Simulation summary

Task: estimate the AM05 result for CdSbP (R3m).
Answer: mean atomic volume 22.8 Å³/atom

Experimentally, HfPd3 (P63/mmc) has a formation enthalpy of -354 kJ/mol.
Q: What does DFT-HSE06 give for the Hf-Pd compound HfPd$_{3}$ (Pm-3m) (remark: doubtful: it includes the strain energy of another functional's geometry)?
A: The ΔH$_{f}$ is -1.03 eV/atom.

Q: What does AM05 give for CoIr$_{2}$Si$_{2}$ (cobalt iridium silicide) (P-3m1)?
A: The mean atomic volume is 13.0 Å³/atom.

Task: estimate the DFT-r2SCAN result for ordered Cu$_{5}$Al$_{0.5}$In$_{0.5}$ (P-62m) (superlattice period 1 + 1).
Answer: mean atomic volume 12.5 Å³/atom